Simulation summary

- SrP2O6 (C2): r²SCAN mean atomic volume 14.2 A^3/atom [measured: SrP2O6 (P21/c): volume = 13.76 Å³/atom (diffraction)]